DFT results

LDA+SOC gives TiTaWAl5 (No. 123) a mean density of states in a window of roughly ±0.2 eV centred on E_F of 0.559 states/eV per atom. r²SCAN gives ZrTaC2 (No. 187) (in the unit cell of ZrWC2) a phonon contribution to the basal-plane electrical resistivity at 300 K of 72.05 micro-ohm cm, a c-axis resistivity due to electron-phonon scattering at 300 K of 46.97 micro-ohm cm, a dimensionless electron–phonon coupling λ_el-ph of 1.498 and an electron mean free path (EMFP) at 300 K of 1.983 nm. When AuZn (Pm-3m) is measured, a = 3.146 Å (B2 (CsCl type)). GGA-PBEsol gives B2 AuZn (Pm-3m) a cell parameter a of 3.128 angstrom, a density ρ of 14.23 g cm⁻³, a mean nearest-neighbour (NN) spacing of 2.709 angstrom, a shortest Au nearest-neighbour distance of 2.709 angstrom and a longest center-to-vertex distance in the Au coordination polyhedron of 2.709 angstrom. rVV10 predicts that YScGaN3 (P3m1) (-2.25% biaxial strain in the (0001) plane, other dimensions held) has a CBM effective mass of 0.35 m₀. EAM (force field) gives AgCu2Al (No. 164) a compression modulus of 98 GPa. PET-OMat-S (machine-learned potential) predicts that BaPd2As2 (No. 69) has an average volume per atom of 22 A^3/atom. When Ti2AlN (P63/mmc) at ambient pressure is measured, the resistivity is 34.3 μΩ cm (300 K, residual resistivity ratio 2.8). GGA-PBEsol gives Ti2AlN (P63/mmc) (at 15 GPa) an intrinsic resistivity at 300 K of 14 micro-ohm cm. EAM (force field) predicts that CoAl5 (No. 10) (remark: without LO-TO splitting) has an ω_max(Γ) of 317 cm⁻¹. GGA-PBEsol predicts that rock-salt strontium selenide has a G_H of 29.16 GPa, a Hill-averaged Young's modulus of 72.02 GPa, a C11 of 106.6 GPa, a C12 of 14.66 GPa and a C44 of 21.33 GPa. r²SCAN predicts that antifluorite lithium selenide (No. 225) (uniaxial [001] strain of +0.8%) (remark: doubtful) has a CBM effective mass of 0.38 m₀. Experiment gives CaCO3 (R-3c) a formation enthalpy of -1207 kJ/mol (trigonal). MACE-MPA-0 (machine-learned potential) predicts that calcite calcium carbonate (No. 167) has an E_f of -2.5 eV per atom. LAK predicts that hexagonal La2O3 (P-3m1) (-3.6% uniaxial strain along [0001], other dimensions held) has a CBM effective mass of 1.22 m₀. When CsVBr3 (P63/mmc) is measured, the ordered moment is 1.87 μB (for V, neutron diffraction). DFT-LDA gives CsVBr3 (P63/mmc) a largest local magnetic moment (spin contribution) of 2.438 μ_B. LAK gives AlB2-type niobium diboride (under 8 GPa) a mean density of states in a window of roughly ±0.2 eV centred on E_F of 0.327 states/eV per atom and an average Fermi velocity of 8.690 10⁵ m/s. Experiment gives BP (F-43m) at ambient pressure a band gap of 2.0 eV (298 K). HSE gives zinc-blende BP (F-43m) (at 3 GPa) a calculated VBM–CBM gap of 2.0 eV. PET-OMAD-S (machine-learned potential) gives Nowotny–Juza lithium zinc nitride a Poisson's ratio (Voigt–Reuss–Hill average) of 0.200, a longitudinal wave velocity of the polycrystalline aggregate of 7.007 km/s, a S-wave velocity of the polycrystalline material of 4.292 km/s and an elastic Debye temperature θ_D of 665.3 K.